Calculated properties

With r2SCAN meta-GGA, we obtain for Ca3MgSi2O8 (P21/c, no. 14) a high-frequency dielectric constant ε_∞ of 3.04, a lowest Γ-point optical vibrational wavenumber of 42 cm⁻¹ and a highest phonon frequency at Γ with the non-analytical term correction of 1076 cm⁻¹.

Measurements on CaCO3 (Pnma) find a volume of 11.35 Å³/atom (diffraction). Calculations on aragonite (CaCO3) with DFT (PBE) yield an average volume per atom of 11.7 Å^3/atom.

With PBEsol+DMFT at 600 K, paramagnetic, we obtain for SrCrO2 (P4/mmm) (double counting: following, kelvin: 600) a DMFT-calculated electronic gap of the paramagnet of 1.9 eV, a largest screened local moment along one axis from paramagnetic DMFT of 3.8 Bohr magnetons and a largest instantaneous local magnetic moment along one axis from DMFT of 3.88 Bohr magnetons.

With r2SCAN meta-GGA, we obtain for LiCo2FeS4 (C2) an enthalpy of formation of -0.71 eV atom⁻¹.

Calculations on KOsF6 (R-3, no. 148) with r2SCAN+rVV10 yield a density of 5.11 g cm⁻³, an energy above the convex hull of competing phases of -159 meV/atom and a cohesive energy per atom of 4.28 eV atom⁻¹.

With r2SCAN meta-GGA, we obtain for Be3P4O13 (P1, no. 1) an average volume per atom of 12.4 Å^3/atom.

As measured, Ti2O3 (R-3c) has a volume of 10.53 Å³/atom (diffraction). With r2SCAN meta-GGA, we obtain for Ti2O3 (Fddd, no. 70) an average volume per atom of 10.6 Å^3/atom.

With r2SCAN+U fit to orders, Monte Carlo, we obtain for K3Cr4F12 (P1, no. 1) (transition: Curie) a Curie temperature T_C by total-energy mapping of 191 K.

With r2SCAN with independent particles and HSE06's gap, at 589 nm, we obtain for Cs2NaMoF6 (Fm-3m) (gap: HSE06, wavelength: 589, thickness: 500) a refractive index at 589 nm (for photon energies below the direct gap) of 1.56 and a birefringence at 589 nm (if below the direct band gap) of 0.000.

With r2SCAN meta-GGA, we obtain for Nb2SiTe4 (P21/c) a magnetic moment of 0.00 μB/atom.

With r2SCAN meta-GGA, we obtain for PrNiTeO6 (C2, no. 5) a density of 6.01 g cm⁻³ and an energy above the convex hull of competing phases of 7 meV/atom.

With DFT (PBE), we obtain for CaB6 (Pm-3m, no. 221) a magnetic moment of 0.00 μB/atom.

With r2SCAN meta-GGA, we obtain for AlTiO3 (R32, no. 155) an average volume per atom of 9.5 Å^3/atom.

With r2SCAN+U, we obtain for Sr2TiReO6 (I4/m, no. 87) a site magnetic moment (max.) of 1.21 Bohr magnetons, a μ_0M_s of 0.00 T, a Fermi-level spin polarization magnitude of 0.0 % and a FM stabilisation energy against the most favourable competing order of -173.6 meV per magnetic atom.

With r2SCAN+D4, we obtain for P4Se4 (C2/c, no. 15) a density of 3.53 g cm⁻³ and an energy above the convex hull of competing phases of 56 meV/atom.

Calculations on FeSb2Se4 (C2/m, no. 12) with r2SCAN+rVV10 yield a magnetic moment of 0.00 μB/atom.

With r2SCAN meta-GGA, we obtain for ZrZnAl2 (P4/mmm, no. 123) an average volume per atom of 16.7 Å^3/atom.

Calculations on CuBS2 (Pna21, no. 33) with r2SCAN meta-GGA yield an average volume per atom of 14.1 Å^3/atom.

With r2SCAN meta-GGA, we obtain for PaUTiO6 (P-1, no. 2) a site magnetic moment (max.) of 1.81 Bohr magnetons, a μ_0M_s of 0.31 T and a FM stabilisation energy against the most favourable competing order of 3 meV per magnetic atom.

With DFT (PBE), we obtain for SrMg (Pm-3m, no. 221) a calculated energy band gap of 0.00 eV.

Calculations on Li3SbSe3 (R3c, no. 161) with r2SCAN meta-GGA yield a density of 3.91 g cm⁻³, an energy above the convex hull of competing phases of 13 meV/atom and a cohesive energy per atom of 3.13 eV atom⁻¹.

Calculations on Sr3CrIr2O9 (P4/mmm, no. 123) with r2SCAN meta-GGA (remark: the magnetic order is undecided) yield a site magnetic moment (max.) of 2.02 Bohr magnetons, a μ_0M_s of 0.00 T, a Fermi-level spin polarization magnitude of 89 % and a FM stabilisation energy against the most favourable competing order of -19 meV per magnetic atom.

Calculations on HfRhPb (F-43m, no. 216) with r2SCAN meta-GGA yield a magnetic moment of 0.00 μB/atom.

With DFT (PBE), we obtain for Ti2Ta3WOs4 (R-3m, no. 166) a calculated energy band gap of 0.00 eV.

Calculations on Rb2FeTiO4 (Fddd, no. 70) with r2SCAN+U yield a density of 3.51 g cm⁻³ and an energy above the convex hull of competing phases of 194 meV/atom.

Experimentally, SiS2 (Ibam) has a formation enthalpy of -250.6 kJ/mol (298 K). With r2SCAN meta-GGA, we obtain for HP3-SiS2 an enthalpy of formation of -0.74 eV atom⁻¹.

Calculations on CsPbAs (C2/m) with r2SCAN+rVV10 yield an enthalpy of formation of -0.45 eV atom⁻¹.

With r2SCAN+rVV10, we obtain for Cs2TlInCl6 (Fm-3m, no. 225) a magnetic moment of 0.00 μB/atom.

Calculations on Li2CuGaAs2 (I-42d, no. 122) with r2SCAN meta-GGA yield an enthalpy of formation of -0.51 eV atom⁻¹.

Calculations on MnSO4·H2O (C2, no. 5) with r2SCAN+U yield a site magnetic moment (max.) of 4.18 Bohr magnetons, a μ_0M_s of 0.00 T and a FM stabilisation energy against the most favourable competing order of -2 meV per magnetic atom.

Calculations on FeCrF6 (R-3) (start: r²SCAN) with G0W0 from r2SCAN yield a r2SCAN+G0W0 band gap of 3.71 eV, a minimum spin-conserving direct band gap (r2SCAN+G0W0) of 3.75 eV, a splitting between majority- and minority-spin conduction band minima in r²SCAN-based G0W0 of 2.31 eV and a quasiparticle spin splitting of the VB edge in r²SCAN-based G_0W_0 of 1.66 eV.

Calculations on Mn5(SO4)6 (P-1) with r2SCAN meta-GGA yield a density of 3.14 g cm⁻³ and a cohesive energy per atom of 4.57 eV atom⁻¹.